DFT results

Task: estimate the SevenNet-l3i5 (machine-learned potential) result for beta-SiC (+3% uniaxial strain along [110]).
Answer: volume 11 Å³ per atom
In the lab, unstrained SiC (F-43m) shows a volume of 10.35 Å³/atom (diffraction).

Task: estimate the PET-MAD-S 1.6+D3(BJ) (machine-learned potential) result for ordered WS0.25Se1.75 [#156] (+2.4% uniaxial strain along [1-100]).
Answer: volume 21 Å³ per atom

Q: What does LDA give for rock salt InAs [#225]?
A: The volume is 22 Å³ per atom.
In the lab, InAs (F-43m) shows a volume of 27.79 Å³/atom (diffraction).

Q: What does PBEsol give for GeSi13 [#8]?
A: The volume is 20 Å³ per atom.

Q: What does LDA give for In4AlGaSe3S3 [Cm]?
A: The volume is 23 Å³ per atom.

Q: What does vdW-DF-C09 give for IrOS [Cmmm]?
A: The volume is 14 Å³ per atom.

Q: What does PBE give for Ca2BiNbO6 [#123]?
A: The volume is 15 Å³ per atom.

Task: estimate the PET-OMat-S (machine-learned potential) result for BaTiS2H2 [Pmm2].
Answer: volume 16 Å³ per atom

Q: What does PET-OMAD-S (machine-learned potential) give for TaPbS2 [P63/mmc]?
A: The volume is 21 Å³ per atom.

Task: estimate the PBEsol result for MoNi2Sn [#225] (+1.5% biaxial strain in the (001) plane).
Answer: volume 14 Å³ per atom

Q: What does WC give for RbLaS2 [R-3m]?
A: The volume is 30 Å³ per atom.
Experiment gives RbLaS2 (R-3m) a volume of 30.54 Å³/atom (293 K, diffraction).

Task: estimate the LDA result for ordered AgCl0.25I0.75 [#156] (+2% uniaxial strain along [11-20]).
Answer: volume 28 Å³ per atom

Task: estimate the MACE-MPA-0 (machine-learned potential) result for ScAlO3 [R3] (R3 order with 62% unlike pairs).
Answer: volume 10 Å³ per atom
Experimentally, ScAlO3 (Pnma) has a volume of 9.30 Å³/atom (283 K, diffraction).

Q: What does Stillinger-Weber (force field) give for CdHgZn2Te4 [#82] (+2.25% uniaxial strain along [110])?
A: The volume is 31 Å³ per atom.

Task: estimate the MEAM (force field) result for TiN [#194] (-1% uniaxial strain along [11-20]).
Answer: volume 10 Å³ per atom
In experiments on unstrained TiN (Fm-3m), the volume is 9.51 Å³/atom (diffraction).

Task: estimate the PBE+D3(BJ) result for VS2 [#164].
Answer: volume 16 Å³ per atom

Task: estimate the RPBE result for SrAuAs [P63/mmc].
Answer: volume 27 Å³ per atom

Task: estimate the vdW-DF-cx result for Ta2WCo9 [#160] (+0.75% uniaxial strain along [0001]).
Answer: volume 12 Å³ per atom

Q: What does PBEsol give for K2SbBiO6 [#123] (at 4 GPa)?
A: The volume is 13 Å³ per atom.

Task: estimate the PBEsol result for Na2H2BiI [#6].
Answer: volume 23 Å³ per atom

Task: estimate the PBE result for Al3PAs2 [#119] (+2.4% uniaxial strain along [001]).
Answer: volume 23 Å³ per atom

Task: estimate the PBE result for BaCuRuAs2 [I-4m2] (+1% biaxial strain in the (001) plane).
Answer: volume 22 Å³ per atom

Q: What does PET-OMat-S (machine-learned potential) give for Sr2Ag5Zn5 [#183]?
A: The volume is 21 Å³ per atom.

Q: What does PBE+D3(BJ) give for MgI2 [#166] (+3% biaxial strain in the (0001) plane)?
A: The volume is 35 Å³ per atom.
In the lab, unstrained MgI2 (P-3m1) shows a volume of 34.18 Å³/atom (150 K, diffraction).

Task: estimate the PBE+D4 result for cubic AlAs (at 6 GPa).
Answer: volume 21 Å³ per atom
As measured, AlAs (F-43m) at ambient pressure has a volume of 22.67 Å³/atom (diffraction).

Task: estimate the rev-vdW-DF2 result for Mo3ReS8 [Imm2] (-1% biaxial strain in the (010) plane).
Answer: volume 17 Å³ per atom

Q: What does rigid-ion Morse (force field) give for ZrSi2O6 [#21] (-1% uniaxial strain along [100])?
A: The volume is 18 Å³ per atom.

Task: estimate the PBE result for Rb2Li2TeSe3 [#156] (at 0.5 GPa).
Answer: volume 32 Å³ per atom

Q: What does PBEsol give for Rh2NiCu2Al5 [#12] (-0.8% uniaxial strain along [010])?
A: The volume is 14 Å³ per atom.

Task: estimate the PBE result for SrPbNd4O8 [#38] (+3% biaxial strain in the (010) plane).
Answer: volume 18 Å³ per atom

Task: estimate the SCAN result for YLuAl2O6 [#164].
Answer: volume 11 Å³ per atom

Q: What does LDA give for ordered W0.5Mo1.5N [#12]?
A: The volume is 12 Å³ per atom.